[r²SCAN] AlB2-type magnesium diboride in No. 191: bulk modulus = 155 GPa [expt.: bulk modulus = 151 GPa (X-ray powder diffraction in diamond anvil cell)]
[PBEsol] Ti₃Pt₂Au in No. 123, on the lattice of Sc3Pt2Au: magnetic moment = 0.1 μB/atom